Calculated properties

With LAK, we obtain for C15 YFe2 [Fd-3m] an enthalpy of formation of 0.09 eV/atom. Calculations on rock-salt NTi [No. 225] with B3LYP yield a cell volume per atom of 9.6 Å³ per atom. Experiment gives it a volume of 9.51 Å³/atom (diffraction).